| formula | symmetry | case | functional | remark | result | lab value |
|---|---|---|---|---|---|---|
| rhombohedral Ag6 As1 O8 P1 | R3, No. 146 | - | PBEsol+D3 | doubtful: it includes the strain energy of another functional's geometry | E_f -0.81 eV per atom | - |
| rhombohedral Ni4 Zn1 | R-3m, No. 166 | (10-11) slab, 4.3 Å film | PBEsol+DMFT | - | largest paramagnetic-state d-shell local moment at long times 0.507 Bohr magnetons; maximum equal-time d-shell moment 1.026 Bohr magnetons; quasiparticle mass enhancement factor m*/m_b 3.220 | - |
| Hf6In5Sb | Cmmm | (010) surface, 19.8 Å film | AM05 | doubtful: it includes the strain energy of another functional's geometry | E_surf 1.47 J/m² | - |
| Co2PtPd | P4/nmm | - | hybrid DFT (HSE06) | - | magnetic moment per atom 1.21 Bohr magnetons per atom | - |
| Mg6InAl | P4/mmm | Mn substituting for Mg (next to 4 In and 8 Mg), 1 in 24 | MS1 | doubtful | total spin moment m_s of the cell 3.598 Bohr magnetons | - |
| V7Ru | I4/mmm | (100) surface, 4.2 Å film | HSE12 | doubtful: it includes the strain energy of another functional's geometry | E_surf 3.08 J/m² | - |
| trigonal Hf1 In1 N1 Ti1 | P-3m1, No. 164 | (11-20) slab, 7.9 Å film | BEEF-vdW | - | calculated band-gap energy 0.00 eV | - |
| orthorhombic Ca1 Cu2 O3 | Pmmn, No. 59 | - | DFT (r2SCAN) | - | cell parameter a 4.055 Å; lattice parameter b 10.21 Å; c 3.522 Å | a = 9.946, b = 4.079, c = 3.46 Å (on the paper's own axes) |